SSeZn2 (space group #186), P_S center, 1/8 substitution by PBEsol+D3(BJ) -> computed maximum bandgap in the neighbourhood of the Fermi energy 1.425 eV, computed highest occupied to lowest unoccupied eigenvalue gap 0.000 eV
AlGa2N3 (space group #44) by revPBE -> computed maximum bandgap in the neighbourhood of the Fermi energy 2.587 eV, computed highest occupied to lowest unoccupied eigenvalue gap 2.587 eV [lab value: AlGa2N3 (alloy, P63mc): band gap 4.09 eV (film, photoluminescence peak)]